crystal & symmetry & case & functional & remark & result & observed \\
\hline
Ta2Nb2AsP3 & Pmm2, #25 & uniaxial strain ∥ [100]: +1.2% & optB86b-vdW & doubtful: the k-mesh, or the interpolation on it, may be too coarse & DOS near EF (about ±0.2 eV) 0.123 states/eV per atom & - \\
In4AsSb3 & P-4m2, #115 & under 3 GPa & PBE & - & ΔV/V -6.289 % & - \\
HfSnO4 & P21/c & - & HSE06@PBE & - & calculated band gap Eg 4.36 eV & - \\
VReS4 & - & freestanding sheet & GLLB-SC & - & calculated minimum direct band gap 1.726 eV & - \\
LaB6 & Pm-3m & - & r²SCAN & - & Poisson's ratio (Voigt–Reuss–Hill average) 0.191; vL (polycrystal) 8.806 km s⁻¹; shear sound speed (polycrystalline) 5.440 km s⁻¹; Debye temperature ΘD from the average sound velocity 823.0 K & Poisson's ratio = 0.2, Debye temperature = 404 K (298 K, from elastic constants, derived from measured elastic constants) \\
NiGa4 & I4/mmm, #139 & - & PBE & - & ΔHf -0.16 eV atom⁻¹ & - \\
NaCu2 & Fd-3m & on the lattice of NaAg2 & MACE-MPA-0 (machine-learned potential) & - & bulk modulus B 10 GPa & - \\
ScAl3O6 & Cm, #8 & - & PBEsol & doubtful: it includes the strain energy of another functional's geometry & ΔHf -3.17 eV atom⁻¹ & - \\
Pd3Fe & Pmmn & - & MACE-MPA-0 (machine-learned potential) & - & lowest zone-center optical phonon frequency (negative if imaginary) 87.19 cm^-1 & - \\
PrBi2O4I & P4/mmm, #123 & uniaxial strain ∥ [100]: -1% & PBEsol & - & length of lattice vector c 9.472 Å; ρ_calc 8.428 g cm⁻³; average nearest-neighbor distance ⟨dNN⟩ 2.439 Å; shortest bond length from Bi to its first coordination sphere 2.246 Å; maximum first-shell bond length around bismuth 2.261 Å; ⟨ε⊥⟩ 0.369 % & unstrained PrBi2O4I (P4/mmm): a = 3.969, c = 9.619 Å (diffraction) \\
Cu2ScGaO4 & P-3m1 & - & r²SCAN & - & mean atomic volume 11.9 Å³/atom & - \\
rhombohedral Al4C3 & - & biaxially strained by +3% in the (0001) plane & PBEsol & - & εs 19.8 & - \\
Fe3Pt6Ni2Ag & C2/m, #12 & biaxially strained by -2.4% in the (010) plane & PBE & - & maximum first-shell bond length around nickel 2.835 Å; strain along the (010) plane normal 2.367 % & - \\
Y2GaScP4 & P3m1, #156 & under 3 GPa & PET-MAD-S 1.6 (machine-learned potential) & - & mean atomic volume 24.7 Å³/atom & - \\
ZrSnS2Se2 & - & sheet, -1% uniaxial strain along a shortest lattice vector & PBE & - & energy relative to the unstrained structure 0.879 meV/atom; uniaxial stress as force per unit width (positive for tension) -0.657 N/m & - \\
Na4ZnTe2Cl2 & I4/mmm, #139 & - & SevenNet-l3i5 (machine-learned potential) & - & second-order elastic constant C44 7.04 GPa & - \\
SiGe & R3m, #160 & biaxially strained by +0.5% in the (0001) plane & r²SCAN & - & lowest zone-center optical phonon frequency (negative if imaginary) 98.06 cm^-1 & - \\
L12 PdCu3 & Pm-3m & -3% biaxial strain in the (001) plane & PET-MAD-S 1.6 (machine-learned potential) & - & energy relative to the unstrained structure 13.24 meV/atom; average in-plane normal stress (+ tensile, − compressive) -6.519 GPa & - \\
KBiHf2O6 & Pmm2, #25 & - & SCAN & doubtful & direction-averaged hole mass mh (harmonic mean) 1.711 m_0 & - \\
MgGeN2 & P3m1, #156 & - & r2SCAN+D3(BJ) & - & calculated band gap Eg 0.63 eV & MgGeN2 (Pna21): band gap = 4.28 eV (film, optical transmittance) \\
tetragonal LaOF & P4/nmm, #129 & uniaxial strain ∥ [110]: -1.2% & PBEsol & - & unit-cell parameter a 4.019 Å; length of lattice vector c 5.793 Å; ρ_calc 6.174 g cm⁻³; average nearest-neighbor distance ⟨dNN⟩ 2.444 Å; shortest bond length from F to its first coordination sphere 2.595 Å; maximum first-shell bond length around fluorine 2.897 Å & unstrained LaOF (phase not stated): density = 6.02 g/cm³; unstrained LaOF (β, P4/nmm): a = 4.091, c = 5.836 Å \\
CdHgSe2 & P3m1 & +2.4% uniaxial strain along [1-100], other dimensions held & optB88-vdW & - & lowest zone-center optical phonon frequency (negative if imaginary) 27.16 cm^-1 & - \\
RuNiAl2 & P4/mmm, #123 & - & PET-OMat-S (machine-learned potential) & - & bulk modulus B 170 GPa & - \\
CdHgSTe & P3m1 & -2% biaxial strain in the (0001) plane & r2SCAN+rVV10 & - & energy relative to the unstrained structure 6.214 meV/atom; average in-plane normal stress (+ tensile, − compressive) -1.599 GPa & - \\